Calculated properties

When TiWAlC in P$\bar{3}$m1 is calculated with LDA, the D(E) averaged from about 0.4 eV below to about 0.4 eV above E$_F$ is 0.369 states/eV per atom.

We ran SCAN on a $\mathrm{Ga_{Al}}$ center in MoAlB MAB phase in Cmcm (doped with 25% gallium) and found that its D(E) averaged from about 0.4 eV below to about 0.4 eV above E$_F$ is 0.204 states/eV per atom.

We ran GGA-PBEsol on a $\mathrm{Va_{N}}^{0}$ center (next to 6 W) in TaW$_2$Mo$_2$N$_5$ in P$\bar{6}$m2 (40 atoms per supercell) and found that its D(E) averaged from about 0.4 eV below to about 0.4 eV above E$_F$ is 0.441 states/eV per atom.

We ran AM05 on In$_3$GaBr$_3$ in Pm$\bar{3}$m (remark: doubtful) and found that its D(E) averaged from about 0.4 eV below to about 0.4 eV above E$_F$ is 0.293 states/eV per atom.

When a $\mathrm{Va_{Rh}}^{0}$ center in NiAs-type RhTe (32 atoms per supercell) is calculated with GGA-PBEsol, the D(E) averaged from about 0.4 eV below to about 0.4 eV above E$_F$ is 0.630 states/eV per atom.

We ran rev-vdW-DF2 on a $\mathrm{Se_{S}}$ center (next to 1 Hf and 2 Pt) in HfPtS$_2$Te$_2$ in Pm (1 in every 8 substituted) and found that its D(E) averaged from about 0.4 eV below to about 0.4 eV above E$_F$ is 0.241 states/eV per atom.

When In$_3$Te$_4$ in R$\bar{3}$m is calculated with optB88-vdW, the D(E) averaged from about 0.4 eV below to about 0.4 eV above E$_F$ is 0.263 states/eV per atom.

We ran GGA-PBEsol on a $\mathrm{As_{Se}}$ center in a sheet of VSe$_2$ (doped with 7.14% arsenic) and found that its D(E) averaged from about 0.4 eV below to about 0.4 eV above E$_F$ is 0.626 states/eV per atom, its spin polarization around the Fermi energy is 4.79 %, its total spin magnetic moment of the cell is 3.974 μ_B and its largest local magnetic moment (spin contribution) is 0.672 μ_B.

We ran AM05 on CaF2-type CoSi$_2$ and found that its D(E) averaged from about 0.4 eV below to about 0.4 eV above E$_F$ is 0.367 states/eV per atom.

When ε-W$_2$C is calculated with GGA-PBEsol, the D(E) averaged from about 0.4 eV below to about 0.4 eV above E$_F$ is 0.553 states/eV per atom.

When Y$_2$InCu in P4/mmm is calculated with r²SCAN, the D(E) averaged from about 0.4 eV below to about 0.4 eV above E$_F$ is 0.729 states/eV per atom, the isotropic shear modulus μ (Hill approximation) is 34.90 GPa, the VRH-averaged elastic modulus E is 89.37 GPa, the mixing energy relative to YCu and YIn in the Pm$\bar{3}$m structure is 52.84 meV atom⁻¹, the ν$_H$ is 0.280 and the longitudinal sound velocity v$_l$ (polycrystalline) is 4.319 km s⁻¹.

We ran GGA-PBEsol on Ge substituting for Si in SmMn2Si2 in I4/mmm (1 in 10) (remark: doubtful) and found that its D(E) averaged from about 0.4 eV below to about 0.4 eV above E$_F$ is 1.767 states/eV per atom and its spin polarization around the Fermi energy is 57.75 %.

Experiment gives VMoO5 (P4/n) an ordered moment of 0.41 μB (for V, 2 K, neutron powder diffraction). When VMoO5 in P4/n is calculated with SCAN, the D(E) averaged from about 0.4 eV below to about 0.4 eV above E$_F$ is 0.019 states/eV per atom and the largest local magnetic moment (spin contribution) is 0.968 μ_B.

When Li3Ag3Sn2 in Pmm2 (under -1% of biaxial strain in the (001) plane (on the ordered crystal's own axes)) is calculated with GGA-PBEsol, the D(E) averaged from about 0.4 eV below to about 0.4 eV above E$_F$ is 0.269 states/eV per atom.

We ran PW91 on a $\mathrm{Va_{Zr}}^{0}$ center in ZrGeSb in P4/nmm (24 atoms per supercell) and found that its D(E) averaged from about 0.4 eV below to about 0.4 eV above E$_F$ is 0.455 states/eV per atom.

When a $\mathrm{Ni_{Pt}}$ center in half-Heusler LuPtBi (doped with 12.5% nickel) is calculated with SCAN, the D(E) averaged from about 0.4 eV below to about 0.4 eV above E$_F$ is 0.065 states/eV per atom.

When a $\mathrm{As_{Ge}}$ center (next to 1 Si and 3 Sn) in Sn$_2$SiGe$_3$ in P3m1 (1 in every 12 substituted) is calculated with r2SCAN+SOC, the D(E) averaged from about 0.4 eV below to about 0.4 eV above E$_F$ is 0.144 states/eV per atom.

When a $\mathrm{Pb_{Ag}}$ center in Ag$_2$Ta$_2$S$_3$Te$_3$ in Amm2 (1 in every 6 substituted) is calculated with GGA-PBE, the D(E) averaged from about 0.4 eV below to about 0.4 eV above E$_F$ is 0.243 states/eV per atom.

We ran GGA-PBEsol on Pd$_5$PtZnAl in P4/mmm and found that its D(E) averaged from about 0.4 eV below to about 0.4 eV above E$_F$ is 0.775 states/eV per atom and its mixing energy relative to Pt$_6$ZnAl and Pd$_6$ZnAl in the P4/mmm structure is -4.062 meV atom⁻¹.

When In substituting for Pb in MgAu2PbSn2 in R3m (1 in 4) is calculated with GGA-PBE, the D(E) averaged from about 0.4 eV below to about 0.4 eV above E$_F$ is 0.378 states/eV per atom.

We ran GGA-PBEsol on a $\mathrm{Bi_{i}}^{0}$ center in Sr$_4$Bi$_3$ in I$\bar{4}$3d (28 atoms per supercell) and found that its D(E) averaged from about 0.4 eV below to about 0.4 eV above E$_F$ is 0.298 states/eV per atom.

We ran r2SCAN+D3(BJ) on SnSiGe$_2$S$_4$Se$_4$ in Pm (remark: doubtful) and found that its D(E) averaged from about 0.4 eV below to about 0.4 eV above E$_F$ is 0.086 states/eV per atom.

When TaWS$_4$ in P$\bar{3}$m1 is calculated with GGA-PBE, the D(E) averaged from about 0.4 eV below to about 0.4 eV above E$_F$ is 0.316 states/eV per atom.

We ran rev-vdW-DF2 on a $\mathrm{N_{C}}$ center (site 3 of 4) in Si$_2$CGe in P3m1 (1 in every 12 substituted) and found that its D(E) averaged from about 0.4 eV below to about 0.4 eV above E$_F$ is 0.175 states/eV per atom.